Computed values

With r2SCAN, we obtain for the yttrium gallium aluminum nitride YGa2AlN4 (I-4) an elastic constant C13 of 147.3 GPa, an elastic constant C33 of 197.6 GPa, an elastic constant C44 of 94.28 GPa, a Voigt-Reuss-Hill Poisson ratio ν_VRH of 0.332, an aggregate compressional wave velocity V_P of 7.054 km s⁻¹ and a transverse wave speed c_T in a polycrystalline solid of 3.535 km s⁻¹. With r2SCAN, we obtain for intermetallic LiTaRhTl (F-43m) a formation energy from the elements of -0.2 eV per atom. Calculations on intermetallic Ti2CrAg (P4/mmm) with r2SCAN yield a formation energy from the elements of 0.1 eV per atom. Calculations on W2CoAl3 (R-3m) with WC (remark: doubtful: it includes the strain energy of another functional's geometry) yield a formation energy from the elements of -0.2 eV per atom. With PBEsol, we obtain for the yttrium lutetium oxide YLuO3 (R-3c) a V/N of 14 Å^3/atom. With LDA, we obtain for GeSi9C2 (P3m1) (on the lattice of SnSi9C2) a DOS within ~0.4 eV of E_F of 0.126 states/eV per atom. With BEEF-vdW, we obtain for r-BN (R3m) (at 4.5 GPa) an electron effective mass m* of 0.50 m0. Calculations on GeSc2S4 (C2/m) (at the lattice parameters of GeIn2S4) with r2SCAN yield an average distance from each atom to its closest neighbor of 2.585 Å and a mean bond length between the Sc site and its 6 nearest neighbours of 2.626 Å. With LDA, we obtain for SrMnSb2 (P4/nmm) (+1.5% biaxial strain in the (001) plane) a largest single-site spin moment (m_max) of 3.577 Bohr magnetons. When unstrained SrMnSb2 (orthorhombic Pnma) is measured, the ordered moment is 3.8 μB (for Mn, neutron diffraction). With r2SCAN, we obtain for the copper zinc germanide CuZn2Ge (P63/mmc) (at the lattice parameters of IrZn2Ge) a DOS within ~0.2 eV of E_F of 0.307 states/eV per atom. Calculations on the magnesium lead phosphide MgPbP2 (I-42d) (+2.4% uniaxial deformation along [001], cell otherwise fixed) with r2SCANh yield an optical absorption threshold at 10 per micron of 1.858 eV, a reflectance at 589 nm of 42.42 %, a 589 nm refractive index of 4.292, a k at 589 nm of 1.345, a 193 nm refractive index of 1.629 and a k at 193 nm of 2.296. Calculations on L12 HfPt3 (Pm-3m) with GW (G₀W₀@PBEsol) yield a calculated electronic band gap of 0.0 eV. Calculations on the potassium bismuth niobium oxide KBi2NbO6 (R3) with r2SCAN yield an optical absorption threshold at 10 per micron of 3.567 eV, a reflectance at 589 nm of 17.86 %, a 589 nm refractive index of 2.464, a k at 589 nm of 0.000, a 193 nm refractive index of 1.780 and a k at 193 nm of 1.599. With PBEsol, we obtain for the yttrium gold phosphide Y2Au5P2 (P4/mmm) a V/N of 19 Å^3/atom. With r2SCAN+D3(BJ), we obtain for YOI (R-3m) (-1.2% biaxial strain in the (0001) plane) a V/N of 23 Å^3/atom. Calculations on TiPt2Al (P4/mmm) (-3% biaxial strain in the (001) plane, other dimensions held) with EAM (force field) (remark: doubtful: it relaxed to a cell whose proportions differ from the given one's by over 8%) yield a lowest zone-center optical phonon frequency (negative if imaginary) of 73.93 cm-1.